First-principles data

Compound & Symmetry & Case & Theory & Remark & Result & measured \\
\hline
BaFe2OSe2 & P4/mmm & - & DFT-r2SCAN & - & average volume per atom 19.8 Å³/atom & - \\
EuLuCuTe3 & Cmcm & - & r2SCAN+rVV10 & - & ρ 7.67 g/cm³; decomposition energy ΔE$_d$ (compound minus competing phases) -12 meV atom⁻¹; E$_{coh}$ 4.44 eV per atom & - \\
Al$_2$Mg$_4$Y$_3$ & P-62m & - & DFT-PBE & - & total magnetic moment per atom 0.00 μ_B/atom & - \\
GeP & C2/m & - & DFT-r2SCAN & - & ρ 3.23 g/cm³; decomposition energy ΔE$_d$ (compound minus competing phases) 59 meV atom⁻¹; E$_{coh}$ 3.60 eV per atom & GeP (tetragonal high-pressure phase (distorted NaCl), quenched, I4mm): density = 4.9 g/cm³ (X-ray density) \\
SmKGeSe$_4$ & P2$_1$ & - & DFT-PBE & - & ρ 4.50 g/cm³; decomposition energy ΔE$_d$ (compound minus competing phases) -14 meV atom⁻¹ & SmKGeSe4 (monoclinic): density = 4.76 g/cm³ (X-ray density) \\
BaLaPS & Pnma & - & r2SCAN+rVV10 & - & average volume per atom 30.8 Å³/atom & - \\
NaAu3 & P3m1 & - & DFT-r2SCAN & - & total magnetic moment per atom 0.00 μ_B/atom & - \\
NbAcBa$_2$O$_6$ & P2$_1$ & - & DFT-r2SCAN & - & ρ 6.80 g/cm³; E$_{coh}$ 6.33 eV per atom & - \\
NaH$_2$BCO$_5$ & P-1 & - & DD-r2SCANH & - & theoretical VBM–CBM gap 10.64 eV & - \\
LaMo6Se8 & R-3 & - & DFT-r2SCAN & the magnetic order is undecided & total magnetic moment per atom 0.05 μ_B/atom & - \\
LaNiPO & P4/nmm & - & r2SCAN+rVV10 & - & average volume per atom 16.4 Å³/atom & volume = 16.58 Å³/atom (296 K, diffraction) \\
CrS & P4/nmm & - & DFT-r2SCAN & - & theoretical VBM–CBM gap 0.21 eV & - \\
LuGdO$_3$ & Pnma & - & DFT-r2SCAN & - & ΔH$_f$ -3.75 eV per atom & - \\
Pt$_2$GdSi & Pnma & - & DFT-PBE & - & total magnetic moment per atom 1.77 μ_B/atom & - \\
Li2ZnMnF6 & R-3 & - & r2SCAN+U & - & average deinsertion voltage V$_{av}$ (100% of Li removed) 4.27 V & - \\
BaIr2Sn2 & I4/mmm & no spin & DFT-r2SCAN & - & shear modulus μ 44 GPa; Young's modulus of elasticity 111 GPa & - \\
Mn$_2$BaSi$_2$ & I4/mmm & - & r2SCAN+rVV10 & - & ρ 4.93 g/cm³; E$_{coh}$ 4.17 eV per atom; Fermi-level density of states 0.208 per eV per atom & - \\
CdNaSb & Pnma & - & DFT-r2SCAN & - & average volume per atom 26.9 Å³/atom & - \\
scheelite-type WPbO$_4$ & I4$_1$/a & - & r2SCANh & - & ΔH$_f$ -2.05 eV per atom & formation enthalpy = -268.1 kcal/mol (stolzite) \\
ordered Cs$_{0.5}$Rb$_{0.5}$PdF$_3$ & P4/mmm & - & r2SCAN+rVV10 & - & average volume per atom 16.0 Å³/atom & - \\
Sb$_2$O$_3$ & P3$_2$21 & - & DFT-PBE & - & ρ 5.56 g/cm³; decomposition energy ΔE$_d$ (compound minus competing phases) 198 meV atom⁻¹; E$_{coh}$ 4.04 eV per atom & Sb2O3 (phase not stated): cohesive energy = 4.0547 eV per atom (0 K); Sb2O3 (valentinite, Pccn): density = 5.76 g/cm³ (printed as specific gravity) \\
Zn$_2$Cd$_2$CsSb$_3$ & P6$_3$/mmc & - & DFT-HSE06 & - & theoretical smallest valence-to-conduction band separation at the same k-point 0.67 eV & - \\
Ba2CdTe2Cl2 & P-4m2 & - & DFT-HSE06 & - & theoretical VBM–CBM gap 2.21 eV & - \\
SrCuSF & P4/nmm & - & DD-r2SCANH with spin-orbit coupling & - & difference between the lowest direct and fundamental band gaps (E$_{dir}$ − E$_g$) in DD-r2SCANH 0.00 eV & - \\
BaMgNH & P4/nmm & - & DFT-HSE06 & - & theoretical smallest valence-to-conduction band separation at the same k-point 2.92 eV & - \\
Li2Be3GeN4 & P-3m1 & - & DFT-r2SCAN & - & ΔH$_f$ -0.90 eV per atom & - \\
BaTeSe & Ima2 & - & DFT-HSE06 & - & theoretical VBM–CBM gap 1.30 eV & - \\
In$_2$TiSc & P4/mmm & - & DFT-r2SCAN & - & bulk modulus 83 GPa & - \\
CaMoO3 & R-3c & double counting: following, kelvin: 600 & PBEsol+DMFT at 600 K & - & minimum of the magnetic-ion character at the VBM and at the CBM (DMFT, 0 if gapless or if the gap is set by a wide band) 0.0 % & - \\
PtHf2O6 & P42/mnm & - & DFT-HSE06 & - & theoretical smallest valence-to-conduction band separation at the same k-point 3.26 eV & - \\
Sr$_2$C$_2$S & P4/nmm & - & DFT-r2SCAN & - & average volume per atom 22.7 Å³/atom & - \\
Cu$_3$PO$_4$ & R3c & - & DFT-r2SCAN & - & ρ 5.20 g/cm³; decomposition energy ΔE$_d$ (compound minus competing phases) 125 meV atom⁻¹; E$_{coh}$ 4.53 eV per atom & - \\